DFT results

| compound | symmetry | case | functional | remark | result | experiment |
|---|---|---|---|---|---|---|
| lanthanum zirconium lead oxide (La4ZrPb3O4) | I4mm | - | PBEsol | - | formation energy from the elements -2.05 eV atom⁻¹ | - |
| Ga3AlAs2Sb2 | P3m1 | - | r2SCAN | - | wavenumber of the lowest-lying optical phonon at the Brillouin zone centre (negative if imaginary) 40.27 cm^-1 | - |
| YBiO4 | I41/amd | - | SOGGA | doubtful: it includes the strain energy of another functional's geometry | formation energy from the elements -1.88 eV atom⁻¹ | - |
| Ga3Al4P6Sb | R3m | - | PET-MAD-S 1.6 (machine-learned potential) | - | formation energy from the elements -0.56 eV atom⁻¹ | - |
| Si3GeS8 | I-42m | - | rVV10 | - | formation energy from the elements -0.63 eV atom⁻¹ | - |
| β-gallium nitride | - | +3% uniaxial strain along [111], other dimensions held | HSE06 | - | calculated energy gap 2.70 eV | unstrained GaN (zincblende, F-43m): band gap 3.28 eV |
| yttrium copper rhodium carbide (YCuRh2C) | P4/mmm | - | HSE06 | - | electronic DOS in a window of about ±0.2 eV centered on the Fermi energy 0.309 states/eV per atom | - |
| MgCd3SSe3 | R3m | +2% biaxial strain in the (0001) plane, other dimensions held | r2SCAN | - | energy difference ΔE with respect to the unstrained lattice 7.999 meV per atom; average in-plane stress (σ_xx + σ_yy)/2 (tensile > 0) 2.247 GPa | - |
| TlHCl | I4/mmm | - | PBEsol | - | elastic constant C11 17.23 GPa; elastic constant C12 11.17 GPa; elastic constant C13 -2.22 GPa; elastic constant C33 6.06 GPa; elastic constant C44 -0.23 GPa | - |
| alpha-ThSi2-type LaSi2 | I41/amd | - | GAM | doubtful: it relaxed to a cell whose proportions differ from the given one's by over 8% | electronic DOS in a window of about ±0.2 eV centered on the Fermi energy 0.598 states/eV per atom | - |
| FeRu2Al | R-3m | - | r2SCAN | - | formation energy from the elements -0.39 eV atom⁻¹ | - |
| MoCu intermetallic | P2_1/m | - | r2SCAN | - | ⟨d⟩ from the Cu site to its 12 NNs 2.698 Å | - |
| ScRhNiLi intermetallic | F-43m | on the lattice of ScRhNiZn | r2SCAN | - | mean nearest-neighbor separation 2.637 Å; ⟨d⟩ from the Li site to its 8 NNs 2.637 Å | - |
| Ag2In2SeS3 | Pm | - | HISS | - | average volume per atom 25.8 Å³/atom | - |
| zirconium titanium oxide (ZrTi2O6) | Cm | at 2.5 GPa | r2SCAN | without LO-TO splitting | highest Γ-point phonon frequency 817 cm^-1 | - |
| Mg3PtZn3Ge2 | P-62m | - | HSE06 | - | wavenumber of the lowest-lying optical phonon at the Brillouin zone centre (negative if imaginary) 87.60 cm^-1 | - |
| TiTaWAl intermetallic | F-43m | - | LDA | - | formation energy from the elements -0.17 eV atom⁻¹ | - |
| MgZn3Se3Te | Amm2 | -3% biaxial strain in the (001) plane | r2SCAN | - | average volume per atom 24.4 Å³/atom | - |
| barium digermanide (BaGe2) | P-3m1 | - | r2SCAN | without LO-TO splitting | highest Γ-point phonon frequency 212 cm^-1 | - |
| Sn5SSe2Te2 | R-3m | - | SOGGA11-X | doubtful | calculated direct band gap 0.818 eV | - |
| CsK2RbAu2P2 | Pm | - | r²SCAN+SOC | - | average volume per atom 30.9 Å³/atom | - |
| ZrSi2O6 | C2/m | - | r2SCAN | - | average volume per atom 9.8 Å³/atom | - |
| Mg2ZrTaN4 | P2/m | - | SevenNet-0 (machine-learned potential) | - | K_0 199 GPa | - |
| AlNbO4 | F-43m | on the lattice of GaNbO4 | MACE-MPA-0 (machine-learned potential) | - | wavenumber of the lowest-lying optical phonon at the Brillouin zone centre (negative if imaginary) 132.7 cm^-1 | - |
| KBC | P6_3/mmc | - | LDA | - | wavenumber of the lowest-lying optical phonon at the Brillouin zone centre (negative if imaginary) 105.1 cm^-1 | - |
| calcium thioaluminate (CaAl2S4) | I422 | - | LDA | - | formation energy from the elements -1.52 eV atom⁻¹ | - |
| Rb2VCl3F | Immm | +1.6% uniaxial strain along [001] | PBEsol+U | not the ground state | maximum site-projected spin moment 2.705 μ_B | - |
| CuAsS | P-3m1 | -2.4% biaxial strain in the (10-10) plane | LDA | - | average volume per atom 18.1 Å³/atom | unstrained CuAsS (Pnma): volume 19.37 Å³/atom (diffraction) |
| manganese rhenium gallium silicide (MnRe3Ga4Si4) | I4mm | +3% uniaxial strain along [110], other dimensions held | PET-MAD-S 1.6 (machine-learned potential) | - | energy difference ΔE with respect to the unstrained lattice 11.99 meV per atom; stress along the uniaxial loading direction (positive for tension) 9.470 GPa | - |
| scandium indium gallium carbide (Sc4InGaC2) | P-6m2 | - | SevenNet-l3i5 (machine-learned potential) | - | average volume per atom 18.1 Å³/atom | - |
| Cu4Sn intermetallic | I4/m | - | optB88-vdW | - | calculated energy gap 0.00 eV | - |
| SrPtAs | P-6m2 | - | PBEsol | - | in-plane ρ_0 × λ (⊥ c) 11.50 10⁻¹⁶ Ω m²; c-axis resistivity–mean free path product 36.38 10⁻¹⁶ Ω m²; energy difference ΔE with respect to the P63/mmc phase -4.32 meV per atom | - |